Task: estimate the AM05 result for pyrite-type CoSe2.
Answer: a 5.727 angstrom
When CoSe2 (Pa-3) is measured, a = 5.866 Å (pyrite).

Task: estimate the r²SCAN+rVV10 result for tetragonal Mo5Si3 (I4/mcm, #140).
Answer: a 9.624 angstrom and cell length c 4.884 angstrom
As measured, it has a = 9.642, c = 4.909 Å.

Q: What does optB86b-vdW give for Na2Be4(B2O5)(BO3)2 (P1, #1)?
A: The a is 8.891 angstrom, the lattice parameter b is 12.733 angstrom, the cell length c is 15.314 angstrom, the interaxial angle alpha is 89.98 °, the lattice parameter β is 89.99 ° and the γ is 69.46 °.

Task: estimate the r2SCAN result for rock-salt RbBr.
Answer: a 6.927 angstrom
Experiment gives it a = 6.87 Å (NaCl structure).

Q: What does r2SCAN give for orthorhombic α-CuSCN?
A: The a is 6.618 angstrom, the lattice parameter b is 10.965 angstrom and the cell length c is 7.164 angstrom.
As measured, it has a = 6.662, b = 10.994, c = 7.224 Å (diffraction, on the paper's own axes).

Q: What does SCAN give for AgBiP2S6 (P-1, #2)?
A: The a is 6.440 angstrom, the lattice parameter b is 7.299 angstrom, the cell length c is 9.771 angstrom, the interaxial angle alpha is 93.54 °, the lattice parameter β is 90.42 ° and the γ is 96.08 °.
Experimentally, it has a = 6.383, b = 7.144, c = 9.537 Å (single crystal, 298 K, single-crystal X-ray diffraction, on the paper's own axes).

Task: estimate the rVV10 result for ZnSeO3 (Pbca).
Answer: a 6.291 angstrom, lattice parameter b 12.213 angstrom and cell length c 7.171 angstrom
Experiment gives it a = 6.225, b = 11.976, c = 7.188 Å (diffraction, on the paper's own axes).

Q: What does vdW-DF-cx give for Na3Li(SO4)2·6H2O (R3c)?
A: The a is 8.455 angstrom and the cell length c is 30.436 angstrom.
Experimentally, it has a = 8.44, c = 30.19 Å.

Q: What does vdW-DF2 give for SrCd2Sb2 (P-3m1, #164)?
A: The a is 4.946 angstrom and the cell length c is 8.111 angstrom.
In the lab, it shows a = 4.709, c = 7.822 Å (diffraction).

Q: What does PBE+D3 give for LiFePO4 (Pnma, #62) (remark: D3 may have made this false)?
A: The a is 10.375 angstrom, the lattice parameter b is 6.001 angstrom and the cell length c is 4.690 angstrom.
As measured, it has a = 4.695, b = 10.319, c = 6.003 Å (olivine, powder, 300 K, Pbnm setting, X-ray diffraction, on the paper's own axes).

Task: estimate the PBE0 result for Tl2O3 (Ia-3, #206).
Answer: a 10.539 angstrom
Experiment gives it a = 10.59 Å (D5_3 (bixbyite type), diffraction).

Q: What does r²SCAN+rVV10 give for IrSb3 (Im-3, #204)?
A: The a is 9.294 angstrom.
When it is measured, a = 9.249 Å (diffraction).